When triclinic RbVOBrCl3 in P1 is calculated with HSE06 hybrid DFT, the E_f is -1.7 eV per atom. When trigonal Pt3Cu2 in P-3m1 is calculated with SevenNet-l3i5 (machine-learned potential), the E_f is -0.1 eV per atom. When trigonal Mg2Zn4Se5Te in P3 is calculated with r2SCAN meta-GGA, the E_f is -1.0 eV per atom. We ran r²SCAN+D3(BJ) on trigonal Zr3S4Se2 in P31m and found that its E_f is -1.8 eV per atom. We ran TM on Ga2AlNP2 in P3m1 and found that its E_f is -0.3 eV per atom. We ran HSE06 hybrid DFT on monoclinic Ti2V2CN3 in Pm (remark: doubtful: it includes the strain energy of another functional's geometry) and found that its E_f is -1.3 eV per atom. When orthorhombic AgSn4 in Ccce is calculated with HSE06 hybrid DFT, the E_f is 0.1 eV per atom. When cubic Mo2NiGa in F-43m is calculated with DFT-LDA, the E_f is 0.1 eV per atom. We ran vdW-DF-cx on monoclinic MgGeSb2O8 in C2/m and found that its E_f is -1.5 eV per atom. When hexagonal Ca2SeTe in P-6m2 is calculated with HSE06 hybrid DFT (remark: doubtful: it includes the strain energy of another functional's geometry), the E_f is -1.9 eV per atom. When YTaO4 in I41/amd is calculated with r2SCAN meta-GGA, the E_f is -3.5 eV per atom. When YTaO4 (M' monoclinic, P2/c) is measured, the formation enthalpy is -2067 kJ/mol, or -3.571 eV/atom (powder, 298 K, oxide melt solution calorimetry with literature oxide enthalpies). We ran PET-OMat-S (machine-learned potential) on In4PAsSb2 in P3m1 and found that its E_f is -0.1 eV per atom. When tetragonal NbMoCu6 in P4/mmm is calculated with r2SCAN meta-GGA, the E_f is 0.2 eV per atom. When tetragonal TaTiSi in I4/mmm is calculated with optB88-vdW (remark: doubtful: it includes the strain energy of another functional's geometry), the E_f is -0.5 eV per atom. When orthorhombic MoWO5 in Amm2 is calculated with HSE06 hybrid DFT (remark: doubtful: it includes the strain energy of another functional's geometry), the E_f is -1.9 eV per atom. We ran r2SCAN meta-GGA on BaSr3Cd2Sb4 in Cm and found that its E_f is -1.0 eV per atom. When hR24-tungsten triboride in R-3m is calculated with PET-OMat-S (machine-learned potential), the E_f is -0.3 eV per atom. We ran PET-OMat-S (machine-learned potential) on orthorhombic Ti2CSi in Pmn21 and found that its E_f is -0.5 eV per atom. When BaSrCa2Bi2O in I4mm is calculated with r2SCAN meta-GGA, the E_f is -1.8 eV per atom. When rhombohedral Y2SeS in R3m is calculated with DFT (PBEsol), the E_f is -2.0 eV per atom. We ran r²SCAN+D3(BJ) on Rb4Pd2SeS3 in Cm (remark: doubtful: it includes the strain energy of another functional's geometry) and found that its E_f is -1.1 eV per atom. When rhombohedral LaScSe2 in R3m is calculated with mBEEF, the E_f is -1.8 eV per atom. We ran rev-vdW-DF2 on tetragonal La3LuCo4Si4 in I4mm (remark: doubtful: it includes the strain energy of another functional's geometry) and found that its E_f is -0.7 eV per atom. We ran GAM on Ti6Al2C in P-62m and found that its E_f is -0.3 eV per atom.